First-principles data

Formula & Symmetry & System & Method & Remark & Static k value & experimental value \\
\hline
CdGa₂O₄ & #111 & biaxial ε_∥ = +2.4%, (001) plane & r2SCAN & - & 7.5 & - \\
post-perovskite MgGeO3 & Cmcm & +0.5% biaxial strain in the (100) plane & r2SCAN & - & 23.0 & unstrained MgGeO3 (Pbca): static permittivity 6.8 (polycrystal, microwave dielectric measurement) \\
Ba₃NP & #194 & - & PBEsol & doubtful & 81.6 & - \\
NaLuTe₂ & #166 & - & PBEsol & - & 15.5 & - \\
InNbO₄ & #30 & biaxial ε_∥ = -2.4%, (001) plane & PBEsol & - & 19.2 & - \\
Rb₂Li₂MgZnSe₄ & #21 & - & r2SCAN & - & 8.9 & - \\
CuCNS & P63mc & -0.5% biaxial strain in the (10-10) plane & r2SCAN & - & 5.3 & - \\
Zn3AsCl2I & Pm & - & PBEsol & doubtful & 9.3 & - \\
SrTiO3 & R-3 & - & SOGGA & - & 16.8 & SrTiO3 (Pm-3m): static permittivity 316.3 (at room temperature, by microwave cavity resonance, on a single crystal) \\
cubic double perovskite Sr₂AlNbO₆ & - & ε_[110] = +1.6%, uniaxial & r²SCAN+D3(BJ)-ATM & - & 26.3 & unstrained Sr2AlNbO6 (Fm-3m): static permittivity 19 (ceramic, at 8.3 GHz, sintered in oxygen) \\
RbKBaSrI6 & R3 & - & r2SCAN & - & 5.8 & - \\
SrZnC2O6 & R-3 & +0.75% biaxial strain in the (10-10) plane & PBEsol & - & 11.9 & - \\
YSc₂GaN₄ & #25 & - & PBEsol & - & 12.8 & - \\
Ga₂SeSTe & #9 & - & r2SCAN & - & 8.6 & - \\
Li₂CaMgBr₄Cl₂ & #1 & ε_[010] = +1%, uniaxial & PBEsol & - & 8.9 & - \\
Ac₄N₂O₂BrCl & #8 & - & PBEsol & - & 12.5 & - \\